Calculated properties

PBEsol run on tetragonal Ca6CdSr (space group #123), +1.6% biaxial strain in the (001) plane finished: unit-cell parameter a = 5.705 angstrom, length of lattice vector c = 9.296 angstrom, ρ = 2.417 g/cm3, ⟨d_NN⟩ = 3.579 angstrom, shortest Cd–X distance (X in the first shell) = 3.468 angstrom, maximum first-shell bond length around cadmium = 3.468 angstrom
PBE+U run on orthorhombic GeMn2O4 (space group #19) finished: unit-cell parameter a = 5.131 angstrom, unit cell dimension b = 6.368 angstrom, length of lattice vector c = 10.88 angstrom
r2SCAN run on trigonal Pb2SeSnTe2 (space group #164), +2.4% uniaxial strain along [11-20] finished: unit-cell parameter a = 4.510 angstrom, length of lattice vector c = 10.91 angstrom, ρ = 7.387 g/cm3, ⟨d_NN⟩ = 3.140 angstrom, shortest Pb–X distance (X in the first shell) = 3.100 angstrom, maximum first-shell bond length around lead = 3.267 angstrom
PBE run on TlBiS2 (space group R-3m) finished: unit-cell parameter a = 4.156 angstrom, length of lattice vector c = 22.33 angstrom, ρ = 7.120 g/cm3, ⟨d_NN⟩ = 2.956 angstrom, shortest Tl–X distance (X in the first shell) = 3.225 angstrom, maximum first-shell bond length around thallium = 3.225 angstrom; vs experiment: a = 4.104, c = 21.93 Å (X-ray diffraction)
PBE run on monoclinic Al2NiZn (space group #11), -1% biaxial strain in the (010) plane finished: unit-cell parameter a = 6.184 angstrom, unit cell dimension b = 2.960 angstrom, length of lattice vector c = 6.240 angstrom, ρ = 5.189 g/cm3, ⟨d_NN⟩ = 2.457 angstrom, shortest Ni–X distance (X in the first shell) = 2.401 angstrom
PBEsol run on orthorhombic NbO6Pb2Sc (space group #38) finished: unit-cell parameter a = 8.030 angstrom, unit cell dimension b = 5.792 angstrom, length of lattice vector c = 5.894 angstrom, ρ = 7.854 g/cm3, ⟨d_NN⟩ = 2.030 angstrom
PBE run on monoclinic O7P2V (space group #4), -2.4% biaxial strain in the (100) plane finished: unit-cell parameter a = 4.922 angstrom, unit cell dimension b = 7.916 angstrom, length of lattice vector c = 6.719 angstrom, ρ = 2.959 g/cm3, ⟨d_NN⟩ = 1.569 angstrom, shortest P–X distance (X in the first shell) = 1.517 angstrom; vs experiment: O7P2V (P21): a = 4.772, b = 7.871, c = 6.862 Å (powder, diffraction, on the paper's own axes)
PBEsol run on rhombohedral CHfNZr (space group #160), -2.4% biaxial strain in the (0001) plane finished: unit-cell parameter a = 3.163 angstrom, length of lattice vector c = 16.13 angstrom, ρ = 10.54 g/cm3, ⟨d_NN⟩ = 2.255 angstrom, shortest Zr–X distance (X in the first shell) = 2.273 angstrom, maximum first-shell bond length around zirconium = 2.297 angstrom
PBE run on TaO2F (space group P42/mmc), -1.5% biaxial strain in the (001) plane finished: unit-cell parameter a = 3.918 angstrom, length of lattice vector c = 7.780 angstrom, ρ = 6.450 g/cm3, ⟨d_NN⟩ = 1.952 angstrom, shortest O–X distance (X in the first shell) = 1.945 angstrom, maximum first-shell bond length around oxygen = 1.959 angstrom
PBE run on monoclinic Al2CdHgIn2O8 (space group #6) finished: unit-cell parameter a = 5.805 angstrom, unit cell dimension b = 3.352 angstrom, length of lattice vector c = 9.405 angstrom, ρ = 6.719 g/cm3, ⟨d_NN⟩ = 2.019 angstrom, conventional-cell β = 101.9 degrees
PBEsol run on tetragonal Fe3NiPt (space group #99), +0.8% uniaxial strain along [001] finished: unit-cell parameter a = 2.648 angstrom, length of lattice vector c = 17.18 angstrom, ρ = 11.62 g/cm3, ⟨d_NN⟩ = 2.501 angstrom, shortest Pt–X distance (X in the first shell) = 2.646 angstrom, maximum first-shell bond length around platinum = 2.666 angstrom
PBE run on delafossite CuInO2, -2% biaxial strain in the (0001) plane finished: unit-cell parameter a = 3.281 angstrom, length of lattice vector c = 17.69 angstrom, ρ = 6.355 g/cm3, ⟨d_NN⟩ = 1.937 angstrom, shortest In–X distance (X in the first shell) = 2.188 angstrom, maximum first-shell bond length around indium = 2.188 angstrom; vs experiment: unstrained CuInO2 (delafossite, R-3m): a = 3.292, c = 17.388 Å
r2SCAN run on Ti2SiGe (space group Pmma), +2% biaxial strain in the (010) plane finished: unit-cell parameter a = 6.505 angstrom, unit cell dimension b = 3.471 angstrom, length of lattice vector c = 6.289 angstrom, ρ = 4.595 g/cm3, ⟨d_NN⟩ = 2.611 angstrom, shortest Ge–X distance (X in the first shell) = 2.611 angstrom
PBEsol run on Ba3ZrTi2O9 (space group Pmm2), -0.8% uniaxial strain along [010] finished: unit-cell parameter a = 4.061 angstrom, unit cell dimension b = 11.93 angstrom, length of lattice vector c = 4.140 angstrom, ρ = 6.150 g/cm3, ⟨d_NN⟩ = 2.110 angstrom, shortest Ti–X distance (X in the first shell) = 1.827 angstrom
r2SCAN run on orthorhombic O8Ta3W (space group #65) finished: unit-cell parameter a = 7.020 angstrom, unit cell dimension b = 7.040 angstrom, length of lattice vector c = 5.639 angstrom, ρ = 10.18 g/cm3, ⟨d_NN⟩ = 1.998 angstrom
PBE run on HfNbCN (space group R3m), -1.5% uniaxial strain along [0001] finished: unit-cell parameter a = 3.207 angstrom, length of lattice vector c = 15.51 angstrom, ρ = 10.73 g/cm3, ⟨d_NN⟩ = 2.242 angstrom, shortest N–X distance (X in the first shell) = 2.273 angstrom, maximum first-shell bond length around nitrogen = 2.281 angstrom
PBEsol run on MgZn2-type Al2Hf finished: unit-cell parameter a = 5.209 angstrom, length of lattice vector c = 8.641 angstrom, ρ = 7.604 g/cm3, ⟨d_NN⟩ = 2.732 angstrom, shortest Al–X distance (X in the first shell) = 2.541 angstrom, maximum first-shell bond length around aluminum = 2.668 angstrom; vs experiment: a = 5.23, c = 8.651 Å (Zn2Mg type), density 7.532 g/cm³ (X-ray)
PBE run on cubic Ho3Mg2V6 (space group #229) finished: unit-cell parameter a = 9.498 angstrom
r2SCAN run on rhombohedral In6O12W (space group #148) finished: unit-cell parameter a = 9.536 angstrom, length of lattice vector c = 8.973 angstrom, ρ = 7.506 g/cm3, ⟨d_NN⟩ = 2.024 angstrom, shortest In–X distance (X in the first shell) = 2.077 angstrom, maximum first-shell bond length around indium = 2.296 angstrom; vs experiment: a = 9.472, c = 8.939 Å (diffraction)
PBE run on monoclinic GeO2 (space group #15), +1.6% biaxial strain in the (001) plane finished: unit-cell parameter a = 9.389 angstrom, unit cell dimension b = 5.146 angstrom, length of lattice vector c = 9.223 angstrom, ρ = 3.399 g/cm3, ⟨d_NN⟩ = 1.752 angstrom, shortest Ge–X distance (X in the first shell) = 1.736 angstrom; vs experiment: unstrained GeO2 (phase not stated): density 4.28 g/cm³
PBEsol run on rhombohedral CGe4Si5 (space group #160), +3% biaxial strain in the (0001) plane finished: unit-cell parameter a = 3.878 angstrom, length of lattice vector c = 45.86 angstrom, ρ = 3.695 g/cm3, ⟨d_NN⟩ = 2.277 angstrom, shortest Ge–X distance (X in the first shell) = 2.381 angstrom, maximum first-shell bond length around germanium = 2.397 angstrom
PBE run on monoclinic Ge2Ni3PtSi2 (space group #6), -4.5% uniaxial strain along [001] finished: unit-cell parameter a = 5.390 angstrom, unit cell dimension b = 3.571 angstrom, length of lattice vector c = 5.655 angstrom, ρ = 8.734 g/cm3, ⟨d_NN⟩ = 2.350 angstrom, shortest Ni–X distance (X in the first shell) = 2.319 angstrom
PBEsol run on OsSnS (space group Pmn21) finished: unit-cell parameter a = 3.054 angstrom, unit cell dimension b = 5.611 angstrom, length of lattice vector c = 6.256 angstrom, ρ = 10.56 g/cm3, ⟨d_NN⟩ = 2.414 angstrom
PBE run on berlinite AlO4P (space group #152) finished: unit-cell parameter a = 5.058 angstrom, length of lattice vector c = 11.18 angstrom, ρ = 2.453 g/cm3, ⟨d_NN⟩ = 1.585 angstrom, shortest P–X distance (X in the first shell) = 1.549 angstrom, maximum first-shell bond length around phosphorus = 1.551 angstrom; vs experiment: a = 4.942, c = 10.97 Å (berlinite (α-quartz type), 298 K, X-ray diffraction), density 2.56 g/cm³ (berlinite)
PBE run on YIn3N4 (space group Cmmm), -1.5% biaxial strain in the (100) plane finished: unit-cell parameter a = 6.776 angstrom, unit cell dimension b = 9.319 angstrom, length of lattice vector c = 3.350 angstrom, ρ = 7.683 g/cm3, ⟨d_NN⟩ = 2.317 angstrom, shortest N–X distance (X in the first shell) = 2.280 angstrom
PBEsol run on LiRhCuBi (space group F-43m) finished: unit-cell parameter a = 6.323 angstrom, ρ = 10.05 g/cm3, ⟨d_NN⟩ = 2.738 angstrom
PBEsol run on hexagonal AlC2V (space group #186) finished: unit-cell parameter a = 3.292 angstrom, length of lattice vector c = 9.823 angstrom, ρ = 3.673 g/cm3, ⟨d_NN⟩ = 1.901 angstrom
r2SCAN run on monoclinic C6GeSi3 (space group #8), +1.2% biaxial strain in the (010) plane finished: unit-cell parameter a = 16.56 angstrom, unit cell dimension b = 2.758 angstrom, length of lattice vector c = 4.467 angstrom, ρ = 3.840 g/cm3, ⟨d_NN⟩ = 1.730 angstrom, shortest C–X distance (X in the first shell) = 1.554 angstrom
PBEsol run on orthorhombic InS4Sb (space group #65), at 8 GPa finished: unit-cell parameter a = 8.040 angstrom, unit cell dimension b = 8.317 angstrom, length of lattice vector c = 3.803 angstrom, ρ = 4.765 g/cm3, ⟨d_NN⟩ = 2.461 angstrom, shortest S–X distance (X in the first shell) = 2.434 angstrom
PBE+D3(BJ) run on hexagonal ReSTe (space group #187) finished: unit-cell parameter a = 3.293 angstrom, length of lattice vector c = 12.71 angstrom, ρ = 9.626 g/cm3, ⟨d_NN⟩ = 2.552 angstrom
PBEsol run on orthorhombic Ga2SeTe3Tl2 (space group #42), +1% biaxial strain in the (100) plane finished: unit-cell parameter a = 6.629 angstrom, unit cell dimension b = 11.72 angstrom, length of lattice vector c = 11.88 angstrom, ρ = 7.268 g/cm3, ⟨d_NN⟩ = 2.745 angstrom, shortest Se–X distance (X in the first shell) = 2.455 angstrom
PBE run on hexagonal Ag2AlGaO4 (space group #187) finished: unit-cell parameter a = 2.976 angstrom, length of lattice vector c = 24.89 angstrom, ρ = 6.548 g/cm3, ⟨d_NN⟩ = 2.018 angstrom, shortest Ag–X distance (X in the first shell) = 2.118 angstrom, maximum first-shell bond length around silver = 2.124 angstrom